Calculated properties

* NiSrBaAsO$_{6}$ (F-43m), +3% [001] uniaxial strain: PET-MAD-S 1.6 (machine-learned potential) volume 11.7 Å³/atom
* 2H-tungsten telluride: optB88-vdW volume 26.9 Å³/atom
* rutile niobium dioxide (P4$_{2}$/mnm), at a pressure of 8 GPa: GGA-PBEsol volume 11.3 Å³/atom; vs experiment: NbO2 (I41/a) at ambient pressure: volume = 11.72 Å³/atom (diffraction)
* AgLaOSe (I4$_{1}$md): SevenNet-0 (machine-learned potential) volume 20.8 Å³/atom
* V$_{4}$BaP$_{4}$ (Cmce): GGA-PBE volume 17.9 Å³/atom
* Nb$_{2}$AsP (Imm2), biaxially strained by -1% in the (001) plane: RPBE volume 17.1 Å³/atom
* TlI (Fm-3m), -0.5% biaxial strain in the (001) plane: PET-OMat-S (machine-learned potential) volume 44.7 Å³/atom; vs experiment: unstrained TlI (Pm-3m): volume = 36.99 Å³/atom (diffraction)
* SnGeO$_{4}$ (Cmmm): r²SCAN volume 10.7 Å³/atom